DFT results

orthorhombic CsHgZn$_3$As$_3$ (Pmm2, no. 25) was studied in LDA (remark: doubtful: it includes the strain energy of another functional's geometry), where its formation energy from the elements equals -0.2 eV/atom.
monoclinic ordered TiSi$_{0.25}$Ge$_{0.75}$ (Cm, no. 8) (same cell size and shape as Sn$_4$SiGe$_3$) was studied in TASK, where its DOS within ~0.2 eV of E$_F$ equals 0.559 states/eV per atom, its spin polarization around the Fermi energy equals 29.41 % and its maximum atom-resolved spin moment equals 1.163 μ_B.
Within PET-OMAD-S (machine-learned potential), Heusler LiPd$_2$Ge (Fm$\bar{3}$m, no. 225) (remark: without LO-TO splitting) is found to have an ω$_{max}$(Γ) of 411 cm^-1.
Within r²SCAN, trigonal ordered Sr$_{0.5}$Ca$_{0.5}$ZnSi (P$\bar{3}$m1, no. 164) (remark: doubtful) is found to have an e-ph resistivity at 300 K (I ∥ ab) of 74.58 μΩ·cm, a phonon-limited resistivity along the c axis at 300 K of 261.8 μΩ·cm, a λ$_{ep}$ of 0.202 and an electron mean free path (EMFP) at 300 K of 12.77 nm.
Within PET-MAD-S 1.6+D3(BJ) (machine-learned potential), monoclinic AsSeCl (C2/m, no. 12) (pressure: 3 GPa) is found to have a frequency of the lowest Γ-point optical mode (negative values denote imaginary frequencies) of 59.34 cm^-1.
Within PET-OMat-S (machine-learned potential), tetragonal CaCdO$_2$ (P4/mmm, no. 123) is found to have a cell volume per atom of 14 Å³ per atom.
cubic Mg$_2$C (Fm$\bar{3}$m, no. 225) (+2.25% (110) biaxial strain, out-of-plane dimension fixed) was studied in LDA, where its total (electronic + ionic) dielectric constant equals 18.
Within PBEsol, orthorhombic ordered In$_{0.5}$Ga$_{0.5}$BSb$_2$ (Amm2, no. 38) is found to have a frequency of the lowest Γ-point optical mode (negative values denote imaginary frequencies) of 16.75 cm^-1.
Within PET-MAD-S 1.6 (machine-learned potential), rhombohedral Sr$_4$SnSe$_5$ (R$\bar{3}$m, no. 166) is found to have a formation energy from the elements of -2.0 eV/atom.
Within PBE0, MgCu2SnTe4 (I-42m) is found to have a cell volume per atom of 30 Å³ per atom.
rhombohedral YZnPO (R$\bar{3}$m, no. 166) ([1$\bar{1}$00]–[11$\bar{2}$0] shear strain: +4.5%) was studied in HISS (remark: without LO-TO splitting), where its ω$_{max}$(Γ) equals 490 cm^-1.
PbCdSe2 (P-4m2) was studied in SCAN, where its electron effective mass equals 0.71 mₑ.
orthorhombic LaYZnGa (Imm2, no. 44) was studied in AM05, where its DOS within ~0.4 eV of E$_F$ equals 0.789 states/eV per atom.
Within r²SCAN+SOC, tetragonal ScLa$_2$Zn$_3$ (P4/mmm, no. 123) (remark: doubtful: it includes the strain energy of another functional's geometry) is found to have a formation energy from the elements of -0.3 eV/atom.
trigonal BaMg$_2$S$_3$ (P$\bar{3}$m1, no. 164) was studied in r²SCAN, where its density equals 3.548 g cm⁻³, its ⟨d$_{NN}$⟩ equals 2.740 Å, its lattice parameter a equals 3.936 Å, its c-axis lattice parameter equals 9.840 Å and its mean distance d$_{avg}$ of the 6 nearest atoms from the Ba site equals 3.076 Å.
Within PET-MAD-S 1.6 (machine-learned potential), tetragonal Li$_4$OBr$_2$ (I4/mmm, no. 139) (+2.25% axial strain in the [110] direction) (remark: without LO-TO splitting) is found to have an ω$_{max}$(Γ) of 541 cm^-1.
Within PBEsol, cubic ScTiCo$_4$ (F$\bar{4}$3m, no. 216) (same cell size and shape as ScHfCo$_4$) is found to have a net magnetization of 0.4 μB/atom.
Sr2CdI6 (P-31m) (at 4.5 GPa) was studied in HSE06+D3 (remark: without LO-TO splitting), where its ω$_{max}$(Γ) equals 168 cm^-1.
Within BEEF-vdW, monoclinic Y$_4$VP$_2$Se (P2/m, no. 10) is found to have a net magnetization of 0.5 μB/atom.
rhombohedral K$_3$ScCl$_6$ (R$\bar{3}$, no. 148) (+2.4% axial strain in the [0001] direction) was studied in r²SCAN, where its cell volume per atom equals 31 Å³ per atom.
rhombohedral ordered Cd$_{0.2}$Hg$_{0.4}$Zn$_{0.4}$O (R3m, no. 160) was studied in HISS+SOC, where its theoretical E$_g$^dir equals 1.142 eV and its m$_h$* (harmonic average over directions) equals 0.677 mₑ.
Within PET-OMat-S (machine-learned potential), monoclinic Sr$_2$Zn$_2$In$_2$GaPb$_3$ (C2, no. 5) is found to have a formation energy from the elements of -0.2 eV/atom.
tetragonal ordered Sr$_{0.5}$Ca$_{0.5}$RuSi$_{0.75}$Ge$_{0.25}$ (I4mm, no. 107) was studied in PET-OMAD-S (machine-learned potential), where its G$_{VRH}$ equals 38.18 GPa, its Hill-averaged Young's modulus equals 92.81 GPa, its largest normal-mode wavenumber at the simulation cell's Brillouin-zone center equals 377.2 cm^-1, its enthalpy of mixing ΔH$_{mix}$ from the P4mm end members SrCaRu$_2$Ge$_2$ and SrCaRu$_2$Si$_2$ equals -4.256 meV/atom, its Voigt-Reuss-Hill Poisson ratio ν$_{VRH}$ equals 0.215 and its v$_L$ (polycrystal) equals 4.404 km s⁻¹.
Within HISS+SOC, orthorhombic ordered Ta$_{0.25}$Nb$_{0.75}$As$_{0.25}$P$_{0.75}$ (Pmm2, no. 25) is found to have a theoretical energy gap of 0.0 eV.
In experiments on unstrained PbTe (Fm-3m), the volume is 33.73 Å³/atom (diffraction). Within PET-OMat-S (machine-learned potential), B1 PbTe (+1.5% axial strain in the [110] direction) is found to have a cell volume per atom of 36 Å³ per atom.
tetragonal Ti$_2$Ge (I4/mmm, no. 139) was studied in vdW-DF-cx (remark: doubtful: it includes the strain energy of another functional's geometry), where its energy relative to the P$\bar{6}$2m phase equals 26.10 meV/atom.
Within PET-OMat-S (machine-learned potential), rhombohedral PdPtNiSi$_3$ (R3m, no. 160) is found to have a formation energy from the elements of -0.4 eV/atom.
Within r²SCAN+D3(BJ), tetragonal ordered Hg$_{0.25}$Cd$_{0.5}$Zn$_{0.25}$Te (I$\bar{4}$, no. 82) (remark: doubtful: it includes the strain energy of another functional's geometry) is found to have a formation energy from the elements of -0.4 eV/atom.
Within DD-RSH-CAM+SOC, monoclinic Sn$_3$S$_2$BrCl (Cm, no. 8) (same cell size and shape as Pb$_3$S$_2$BrCl) is found to have a theoretical energy gap of 1.3 eV.
MgAg2SnS4 (I-42m) was studied in vdW-DF3-opt1, where its cell volume per atom equals 24 Å³ per atom.
Measurements on AlN (P63mc) find a band gap of 6.1 eV (wurtzite, 0 K). wurtzite AlN (P63mc) was studied in TPSSh, where its theoretical E$_g$^dir equals 5.070 eV.
Within PET-OMat-S (machine-learned potential), hexagonal LiMgSb (P6$_3$mc, no. 186) is found to have a formation energy from the elements of -0.5 eV/atom.